Computed values

SOGGA run on Ca2AgAl7 (P-4m2), Li substituting for Ag, 1 in 4 finished: electronic DOS in a window of about ±0.4 eV centered on the Fermi energy = 0.282 states/eV per atom
r2SCAN run on GaAlBi2 (R3m), (11-20) surface, 9.0 Å film finished: theoretical smallest direct gap = 0.642 eV
r2SCAN+rVV10 run on ZrMo4 (I4/m, tetragonal), (100) face, film thickness 3.6 Å finished: electronic DOS in a window of about ±0.2 eV centered on the Fermi energy = 1.043 states/eV per atom
PBEsol run on Nb2AuC (R3m), (11-20) surface, 6.2 Å film finished: electronic DOS in a window of about ±0.2 eV centered on the Fermi energy = 0.484 states/eV per atom
r2SCAN+D3(BJ) run on Ta2Mo2C3 (C2/m, monoclinic), (010) face, film thickness 4.6 Å finished: WF = 4.12 eV
TM run on BaPdCuSb2 (P4/nmm) (remark: doubtful: it includes the strain energy of another functional's geometry) finished: E_form = -0.67 eV/atom
rVV10 run on Sc3Sb2Te, thin (010)-oriented layer, ~12 Å thick ({110} of the parent cubic lattice), outermost Sb replaced by As finished: electronic DOS in a window of about ±0.2 eV centered on the Fermi energy = 0.763 states/eV per atom
SCAN run on Sc2In3AlN6 (P31m, trigonal) finished: optical transition energy (median) = 6.157 eV
r2SCAN+D3(BJ) run on SnAsSe3 (P6_3mc, hexagonal) finished: electronic DOS in a window of about ±0.2 eV centered on the Fermi energy = 0.501 states/eV per atom
PET-OMat-S (machine-learned potential) run on Mg5Ag4Zn (P4/mmm, tetragonal) finished: GH = 26.87 GPa, VRH Young's modulus = 70.10 GPa, c11 = 75.17 GPa, c12 = 51.84 GPa, c13 = 51.97 GPa, c33 = 75.68 GPa
HSE06 run on SrPb2O2Cl2 (C2/m) finished: average electron effective mass = 0.55 m₀
r2SCAN-L run on rhombohedral BN finished: theoretical widest gap in the density of states around EF = 4.346 eV, theoretical energy gap between occupied and unoccupied states = 4.346 eV [lab value: optical gap 5.95 eV (3-layer polytype, 8 K, micro-photoluminescence)]
PBEsol run on SrLa2O4 (Fd-3m, cubic), P substitutional on O, 1 out of 16 (remark: doubtful: two programs disagree under PBEsol) finished: maximum atom-resolved spin moment = 0.552 μB
HLE17 run on K2Sc2Bi2Se (I4/mmm), neutral Sc vacancy, 35-atom cell (remark: doubtful: the cell, or its vacuum, may be too small for this result) finished: electronic DOS in a window of about ±0.4 eV centered on the Fermi energy = 0.315 states/eV per atom
PET-OMat-S (machine-learned potential) run on MnCoGe (P6_3/mmc, hexagonal) finished: atomic volume = 12.3 Å³/atom
r2SCAN run on MgAg2TiSe4 (I-4) finished: B0 = 52 GPa